1. CHfN₄Nb₃Zr [Imm2], (001)-plane biaxial strain: -3%: r2SCAN+rVV10 DOS near E_F (about ±0.2 eV) 0.343 states/eV per atom
2. bismuth vanadate (BiVO₄) [P4/nbm], uniaxial strain ∥ [100]: +2.4%, transverse dimensions constant: r2SCAN strain energy 3.814 meV per atom, uniaxial tensile stress (negative in compression) 3.879 GPa
3. L10 FeNi: MACE-MPA-0 (machine-learned potential) volume 11.4 A^3/atom; vs measured: volume = 11.49 Å³/atom (diffraction)
4. MoN₂Ti [P6̄]: optB88-vdW DOS near E_F (about ±0.4 eV) 0.187 states/eV per atom
5. AuGaIN [R3m]: r2SCAN+rVV10 DOS near E_F (about ±0.2 eV) 0.299 states/eV per atom, mean Fermi speed 6.739 10⁵ m/s
6. CrCs₆O₇Ti [Pc]: PBE+U volume 24.8 A^3/atom
7. PZT 50/50 (Pb₂ZrTiO₆) [Pmm2], input geometry: Pmm2, No. 25: MACE-MPA-0 (machine-learned potential) (remark: doubtful: the cell is unstable against strain in DFT) bulk modulus B 64 GPa; vs measured: PbZr0.5Ti0.5O3 (alloy): bulk modulus = 76 GPa (ceramic, sample possibly porous)
8. α-Ga₄GeO₈: PBE+D3(BJ) average O-site bond length (first coordination sphere) 1.941 angstrom